## Mg3La3Cu3As2P4 (Cm)
vdW-DF2 results
remark: doubtful: it includes the strain energy of another functional's geometry
alloy formation enthalpy from the P3m1 parent compounds MgLaCuP2 and MgLaCuAs2: 2.471 meV/atom

## Zr5P2S4 (R-3m), As_P defect, 1 of 6 replaced
r2SCAN meta-GGA results
remark: doubtful: it includes the strain energy of another functional's geometry
substitution energy E_sub: 0.69 eV

## Pd-Au-In compound PdAuIn4 (P4/mmm), (101) facet, thickness t = 3.7 Å
r²SCAN+D3(BJ)-ATM results
computed energy gap: 0.00 eV

## Ta2NbC3 (tantalum niobium carbide) (Cmcm), (001) facet, thickness t = 4.4 Å
r2SCAN meta-GGA results
specific surface energy: 1.77 J m⁻²

## ScAu2AgGa2 (P-3m1)
PET-OMAD-S (machine-learned potential) results
G_VRH: 31.39 GPa
E_Hill: 85.71 GPa
C11: 189.3 GPa
C12: 105.2 GPa
C13: 69.52 GPa
C33: 125.4 GPa

## Au8CuSn2 (C2/m)
r2SCAN meta-GGA results
electronic density of states near the Fermi level (within about 0.4 eV): 0.308 states/eV per atom

## BeTlSbCl6 (P3)
EV93 results
electron effective mass: 1.74 m_e

## Cu3Au-type TaIr3
GGA-PBEsol results
unit-cell parameter a: 3.883 Å
measured: a = 3.886 Å (diffraction)

## Mg6Sn5Bi (C2/m), neutral Mg vacancy (next to 2 Bi, 4 Mg and 6 Sn), 24-atom cell, from the pure elements
r2SCAN meta-GGA results
remark: doubtful
defect formation enthalpy ΔHf: 0.21 eV

## CdHg2SeTe2 (Imm2), (100) facet, thickness t = 4.5 Å
HSE06 hybrid DFT results
computed energy gap: 1.83 eV

## orthorhombic Sb2Se3 (Pnma), Hg_Sb defect (3-fold site), 1 of 16 replaced
r²SCAN+D3(BJ) results
computed width of the largest electronic gap close to EF: 0.893 eV
computed energy gap between occupied and unoccupied states: 0.000 eV
measured: undoped Sb2Se3 (orthorhombic, Pnma): band gap 1.2 eV (0 K, approximate)

## TiVO4 (titanium vanadium oxide) (C222_1), (110) facet, thickness t = 13.8 Å
GGA-PBEsol results
net magnetization: 0.16 μB/atom